Calculated properties

Formula; Symmetry; System; measured; Theory; Remark; Result
TaTlSe3(001); Pnma, #62; 7.4 Å thick layer; -; r2SCAN meta-GGA; -; surface formation energy 0.13 J/m²
Cs2PtF4Cl2; I4/mmm; (100) surface, 10.4 Å film; -; HSE06 hybrid DFT; -; EA 4.08 eV
GaRh5Sc2B2; P4/mbm, #127; -; a = 9.253, c = 3.05 Å (diffraction); r2SCAN meta-GGA; -; "lattice constant a 9.255 Å; unit-cell parameter c 3.061 Å"
GaNi2S3(010); Cc, #9; 10.8 Å thick layer; -; r2SCAN+rVV10; -; surface formation energy 0.80 J/m²
CuSc3; Immm, #71; -; -; vdW-DF2; doubtful: it includes the strain energy of another functional's geometry; formation enthalpy -0.13 eV atom⁻¹
barium disulfide; C2/c, #15; -; BaS2 (C2/c): band gap 2.72 eV (nanostructure, diffuse reflectance); DFT (PBEsol); -; theoretical bandgap energy 1.49 eV
Rh8ZrSb2; Immm, #71; -; -; r2SCAN meta-GGA; -; D(E) averaged from about 0.4 eV below to about 0.4 eV above E_F 0.749 states/eV per atom
Au2InSb(110); P4/mmm, #123; 5.6 Å thick layer; -; HISS; -; vacuum work function 4.44 eV
MnCuSrGe2(100); I-4m2, #119; 6.3 Å thick layer; -; HISS; -; theoretical bandgap energy 0.00 eV
AlAu2Ba6(100); Fmmm, #69; 11.4 Å thick layer; -; HSE06 hybrid DFT; doubtful: it includes the strain energy of another functional's geometry; surface formation energy 0.36 J/m²
V5GaAl2; -; (100) film, about 9 Å thick ({110} on the underlying tetragonal axes), with Mg for the outermost Al; -; r2SCAN meta-GGA; -; vacuum work function 4.24 eV
AlYN2; P-4m2, #115; neutral Al antisite on the Y site (AlY), vs. pure elements, 32 atoms/cell; -; DFT-LDA; doubtful: it includes the strain energy of another functional's geometry; E_f 0.28 eV
GeSi3C3Sn; Pm, #6; neutral Sn antisite on the Ge site (SnGe), vs. pure elements, 32 atoms/cell; -; SevenNet-l3i5 (machine-learned potential); -; E_f 1.20 eV
CsC2O2; C2/m, #12; neutral interstitial H (H_{i}), vs. pure elements, 40 atoms/cell; -; HSE06 hybrid DFT; doubtful: it relaxed to a cell whose proportions differ from the given one's by over 8%; E_f 1.64 eV
Al16Rh7Ti6; Fm-3m, #225; neutral Al antisite on the Rh site (AlRh) (site 1 of 2), vs. pure elements, 29 atoms/cell; -; r2SCAN meta-GGA; -; E_f 3.04 eV
paraelectric SbSI; Pnma; neutral I vacancy, 24-atom cell; undoped SbSI (paraelectric, Pnma): optical gap 1.95 eV (300 K, optical absorption edge); HSE06+D3(BJ); -; "theoretical largest energy gap near the Fermi level 1.273 eV; theoretical E_LUMO − E_HOMO 0.000 eV"
Mo3TiSe2Te6; P3m1, #156; P incorporated on the Te sublattice (PTe) (site 1 of 6), 1 of 18 replaced; -; r2SCAN+rVV10; -; "lattice constant a 3.523 Å; unit-cell parameter c 27.33 Å; ⟨d⟩ from the doped site to its 3 NNs 2.391 Å; change in cell volume per atom -1.462 %"
Mo2RuTe4; P-1; (001) surface, 14.1 Å film; -; HSEsol; -; ionization potential (IP) 5.14 eV
Mo2WTa2(010); Fmm2, #42; 6.8 Å thick layer; -; r2SCAN meta-GGA; -; D(E) averaged from about 0.2 eV below to about 0.2 eV above E_F 0.951 states/eV per atom
copper(II) metasilicate; Pmma, #51; Se incorporated on the Cu sublattice (SeCu), 1 of 8 replaced; -; r2SCAN+rVV10; not the ground state; "total spin moment per cell 7 μ_B; maximum spin magnetic moment on a single atom 0.735 μ_B"
Mo3S2Se4; -; As substituting for S (site 2 of 2) in a sheet, 25% As; -; HSE06 hybrid DFT; -; "theoretical largest energy gap near the Fermi level 1.696 eV; theoretical E_LUMO − E_HOMO 0.000 eV"
TiMnIrGe; F-43m; -; -; PBEsol+DMFT; -; "largest screened d-shell local moment in the paramagnetic phase 0.124 μ_B; largest instantaneous d-shell magnetic moment 1.766 μ_B"
IrRuLa2P2O2; P-4m2, #115; neutral P vacancy (VP), vs. pure elements, 32 atoms/cell; -; HSE06 hybrid DFT; doubtful: it includes the strain energy of another functional's geometry; E_f 3.50 eV
PbLiTeF; P4/nmm, #129; -; -; HSE12; -; theoretical bandgap energy 1.99 eV